DFT results

Compound	Symmetry	Case	experiment	Method	Calculated energy band gap [eV]
Hf6ScGaN	P3m1	-	-	PBEsol	0.00
ordered Sn₀.₅Ge₀.₅Se₀.₅Te₀.₅	Pm	+3% biaxial strain in the (001) plane	-	HSE06	1.15
BaCaAg2As2	P-3m1	-0.75% uniaxial strain along [11-20]	-	GW (G0W0@HSE06)	0.48
MnHf₄	Ibam	-0.5% biaxial strain in the (001) plane	-	BEEF-vdW	0.00
LiCrS2	C2/m	at 6 GPa	-	AM05	0.43
C₅Cl₂BrI₂N	P2₁/c	-	-	LDA	2.33
CrRaS₂	P4/nmm	+4.5% biaxial strain in the (001) plane	-	r2SCAN	0.00
Cu2GeSe3	Fdd2	at 4 GPa	Cu2GeSe3 (Imm2) at ambient pressure: band gap 0.78 eV	PBEsol	0.00
ordered Sn₀.₅Si₀.₅As	I4̄2d	-	-	LDA	0.00
MgCoV₂	F4̄3m	-	-	BEEF-vdW	0.00
Pt₄TiZr₂Si₄	Immm	-1.2% uniaxial strain along [010]	-	r2SCAN+SOC	0.00
D022 Al₃Nb	-	+2% biaxial strain in the (110) plane	unstrained Al3Nb (phase not stated): band gap 0 eV (metallic, no gap)	v2-sregTM	0.00